Calculated properties

formula; space group; system; method; remark; volume [Å³/atom]; lab value
Ga2AlP3 (gallium aluminum phosphide); Cm, monoclinic; -; GFN1-xTB (tight binding); -; 22.1; -
Ce3FeSn intermetallic; Pm-3m, cubic; -; GGA-PBEsol; -; 24.8; -
Xe; Fm-3m; started as fcc; PBEsol+D3; -; 53.5; -
HfTi3Si2Ge2; Pm, monoclinic; -; GGA-PBEsol; -; 15.7; -
Ca3N2; R-3c; -; GGA-PBEsol; -; 17.8; -
NaZnSb (sodium zinc antimonide); P4/nmm, tetragonal; biaxial ε_∥ = -1.5%, (001) plane; GGA-PBEsol; -; 23.4; unstrained NaZnSb (P4/nmm): volume 24.61 Å³/atom (diffraction)
GaAl5P4As2; Cm, monoclinic; biaxial ε_∥ = +2%, (001) plane; r²SCAN; -; 21.7; -
C8H8I4; P21/c; -; r2SCAN+D3(BJ); -; 15.3; -
PuGa2; P6/mmm; +0.75% biaxial strain in the (11-20) plane; r²SCAN; -; 20.3; -
In2Al5As4P3; R3m, rhombohedral; 0.5 GPa; GGA-PBEsol; -; 23.1; -
Ti2SnS4Te2; Cm, monoclinic; -; rVV10; -; 25.0; -
Co2N; Pnnm; -; MACE-MPA-0 (machine-learned potential); -; 9.1; volume 9.52 Å³/atom (diffraction)
LaY3Ag2 intermetallic; P4/mmm, tetragonal; +3.6% [110] uniaxial strain; r²SCAN; -; 28.2; -
C4H3BrN2; P2_1/c, monoclinic; 6 GPa; PET-OMat-S+D3(BJ) (machine-learned potential); doubtful: the cell isn't fully relaxed; 9.6; C4H3BrN2 (P21/c) at ambient pressure: volume 12.61 Å³/atom (193 K, diffraction)
BaPbRhGe2 (barium lead rhodium germanide); I4mm, tetragonal; -; HSE; -; 23.5; -
Mg3SnSeTe3; R3m, rhombohedral; -; MACE-MPA-0 (machine-learned potential); -; 27.0; -
In3Al2Sb2As3; Imm2; +1% biaxial strain in the (010) plane; PET-OMat-S (machine-learned potential); -; 30.0; -
Ga2S3 (gallium(III) sulfide); Cm, monoclinic; +1.6% [001] uniaxial strain; r²SCAN; -; 24.2; unstrained Ga2S3 (Cc): volume 21.34 Å³/atom (294 K, diffraction)
As2Sb2S3Te3; P2/m, monoclinic; -; r2SCAN+D3(BJ); -; 26.0; -
orthorhombic lanthanum indate; Pnma, orthorhombic; biaxial ε_∥ = -1.2%, (001) plane; r²SCAN; -; 13.9; unstrained LaInO3 (Pnma): volume 13.97 Å³/atom (295 K, diffraction)
PbSi7C3Ge5; R3m; at 8 GPa; r²SCAN; -; 16.8; -
GeH3BCl5NSi; P2_1/m, monoclinic; 1 GPa; DFT-LDA; -; 16.8; -
ZrTiIr4Cu2 intermetallic; P4/mmm, tetragonal; biaxial ε_∥ = +2%, (100) plane; MACE-MPA-0 (machine-learned potential); -; 14.9; -
Sc2MnRh3; P-3m1; -; PET-OMat-S (machine-learned potential); -; 15.9; -
MgCdHg4S6 (magnesium cadmium mercury sulfide); Cm, monoclinic; +1.6% [100] uniaxial strain; GGA-PBEsol; -; 25.0; -
BaGa2Se4 (barium gallium selenide); Cccm, orthorhombic; biaxial ε_∥ = +0.75%, (010) plane; GGA-PBEsol; -; 28.4; -
Ge4SnS3Se2; I4/mmm, tetragonal; 1 GPa; PET-OMat-S (machine-learned potential); -; 22.0; -
NbRu5C4 (niobium ruthenium carbide); P4/mmm, tetragonal; -; PET-OMat-S (machine-learned potential); -; 11.0; -
Ta3Ru intermetallic; Pm-3n, cubic; -; PET-OMat-S (machine-learned potential); -; 17.2; -
beta′-TaRu; -; 12 GPa; r²SCAN; -; 15.2; TaRu (P4/mmm) at ambient pressure: volume 15.79 Å³/atom (diffraction)
Cu8Al intermetallic; I4/mmm, tetragonal; -; HSE; -; 12.2; -
MgCuAs; I41md; -; GGA-PBEsol; -; 17.6; MgCuAs (P4/nmm): volume 16.31 Å³/atom (diffraction)